Simulation summary

DFT-LDA gives MoV₃O₈ (space group P2/m) a magnetic moment of 0.22 μB/atom.

DFT-LDA predicts that Co2Ag2CuNi (space group C2/m) has a magnetic moment of 0.61 μB/atom.

r2SCAN meta-GGA predicts that ZrV₂Te₄ (space group C2/m) (at the lattice parameters of TiV₂Te₄) has a magnetic moment of 0.54 μB/atom.

r2SCAN meta-GGA predicts that CrRh (space group Pm-3m) has a magnetic moment of 1.60 μB/atom.

DFT (PBEsol) gives Mn₂Ga₂AlIn (space group Cm) a magnetic moment of 0.46 μB/atom.

WC gives Ba₃SrFe₂Se₉ (space group P3m1) (3 GPa) (remark: not the ground state) a magnetic moment of 0.01 μB/atom.

HSE06 hybrid DFT gives NbCo2Si (space group Fm-3m) a magnetic moment of 0.75 μB/atom.

DFT (PBEsol) predicts that Pr2O3 (space group P-3m1) (-3.6% biaxial strain in the (11-20) plane, other dimensions held) has a magnetic moment of 0.80 μB/atom.

DFT (PBEsol) predicts that RbKMoCl4Br2 (space group C2) (-1.2% uniaxial strain along [001]) has a magnetic moment of 0.22 μB/atom.

HSE12 gives KFeO3 (space group R-3) a magnetic moment of 0.00 μB/atom.

DFT-LDA predicts that MnAsS4 (space group C2/m) (spins 120° spiral) has a magnetic moment of 0.00 μB/atom.

PBEsol+SOC predicts that PuMn2 (space group P63/mmc) (remark: doubtful: the run may have ended in a false, metastable or unconverged electronic or spin state) has a magnetic moment of 0.19 μB/atom.

DFT-LDA predicts that Co₂NiCu (space group P4mm) has a magnetic moment of 0.86 μB/atom.

r2SCAN meta-GGA predicts that BaCr₂O₅ (space group Pmmn) (+4.5% strain along [001], no Poisson relaxation) has a magnetic moment of 0.00 μB/atom.

optB88-vdW predicts that Ag2NiSnS4 (space group I-4) has a magnetic moment of 0.00 μB/atom.

DFT (PBEsol) gives CrNbF6 (space group P4/mmm) (spins ferromagnetic) a magnetic moment of 0.23 μB/atom.

DFT (PBEsol) gives Rh2CoPtAl4 (space group R-3m) (+1% biaxial strain in the (0001) plane) a magnetic moment of 0.12 μB/atom.

HSE06 hybrid DFT predicts that Mg2CuF8 (space group C2/m) has a magnetic moment of 0.09 μB/atom.

r2SCAN meta-GGA predicts that MoCo₃ (space group I4/mmm) has a magnetic moment of 0.55 μB/atom.

HISS predicts that DyCuPb (space group P4/nmm) (remark: doubtful: the cells may be in different spin or electronic states, so their differences needn't come from the stated change) has a magnetic moment of 1.73 μB/atom.

DFT (PBEsol) predicts that EuNi (space group Cmcm) (at the lattice parameters of EuPd) has a magnetic moment of 3.46 μB/atom.

N12-SX gives L10 FeNi (space group P4/mmm) (+2.4% uniaxial strain along [001]) a magnetic moment of 1.69 μB/atom. In experiments on unstrained Fe0.5Ni0.5 (alloy, Fm-3m), the saturation moment per atom is 1.69 μB (experimental value quoted from Swartzendruber et al.).

r2SCAN meta-GGA predicts that Sc₂Mn₄SiGeC₂ (space group Amm2) has a magnetic moment of 0.69 μB/atom.

MN15 gives CrGaF₆ (space group P-3) a magnetic moment of 0.38 μB/atom.

r2SCAN meta-GGA predicts that Ce₂AgAuSi₂ (space group P3m1) has a magnetic moment of 0.34 μB/atom.

DFT (PBEsol) predicts that YMn3In9 (space group C2/m) has a magnetic moment of 0.65 μB/atom.

revTPSS gives VO2 (space group Pnma) a magnetic moment of 0.33 μB/atom.

HSE06 hybrid DFT predicts that CaCrRh₂ (space group P4/mmm) (12 GPa) has a magnetic moment of 0.74 μB/atom.

r2SCAN meta-GGA predicts that BaSrCo₄O₈ (space group P-3) (+1.5% [0001] uniaxial strain) has a magnetic moment of 0.00 μB/atom.

DFT (PBEsol) predicts that Co3Ga (space group Pm-3m) (-1% biaxial strain in the (001) plane) has a magnetic moment of 0.98 μB/atom.

LAK gives Cu₃Co₄Ni₅ (space group Pmm2) (20 GPa) a magnetic moment of 0.90 μB/atom.

HSE06 hybrid DFT predicts that K₆Fe₂O₅ (space group Cm) (+1.6% [001] uniaxial strain) has a magnetic moment of 0.00 μB/atom.